Simulation summary

1. Hf2CBi2 in R-3m, No. 166: vdW-DF-cx net spin moment 0.00 μB per atom
2. Ta2Re4Fe6Os in R-3m: r2SCAN largest site-resolved magnetic moment 2.42 Bohr magnetons, saturation magnetisation μ_0M_s 0.00 T, Fermi-level spin polarization magnitude 0.00 %, energetic preference for ferromagnetism over the lowest-lying alternative ordering -29 meV per magnetic atom
3. Sc2SnTe in I41/amd: r²SCAN+rVV10 K_0 67 GPa
4. TaV3Se8 in P-6m2, No. 187: r²SCAN+rVV10 (remark: the magnetic order is undecided) largest site-resolved magnetic moment 1.08 Bohr magnetons, saturation magnetisation μ_0M_s 0.08 T, Fermi-level spin polarization magnitude 15 %, energetic preference for ferromagnetism over the lowest-lying alternative ordering -1 meV per magnetic atom
5. Y6ThSe8 in Cmmm, No. 65: r2SCAN atomic volume 25.5 Å^3/atom
6. NaOH in P4/nmm, No. 129: r²SCAN+rVV10 atomic volume 10.1 Å^3/atom [expt.: NaOH (P21/m): volume 10.98 Å³/atom (diffraction)]
7. FeAlB in Cmcm: r2SCAN mass density 5.16 g/cm³, cohesive energy (E_coh) 5.00 eV atom⁻¹, total density of states (TDOS) at E_F 0.229 per eV per atom
8. Nb3Ag in P4/nmm, No. 129: r2SCAN mass density 8.99 g/cm³, cohesive energy (E_coh) 5.46 eV atom⁻¹, total density of states (TDOS) at E_F 0.769 per eV per atom
9. HfSiS in P4/nmm, No. 129: r2SCAN mass density 7.94 g/cm³, formation energy with respect to competing phases -74 meV atom⁻¹, cohesive energy (E_coh) 5.92 eV atom⁻¹, total density of states (TDOS) at E_F 0.12 per eV per atom
10. Ti9Mo6N14 in P6_3/mcm, No. 193, neutral N-site vacancy: r2SCAN change in total supercell magnetisation on introducing a vacancy 0.00 Bohr magnetons
11. Ca15Ti15Tc2O48 in P1: r2SCAN ΔH_f -3.29 eV atom⁻¹
12. Li2CaO2 in P6_3/mmc, No. 194: r2SCAN atomic volume 10.4 Å^3/atom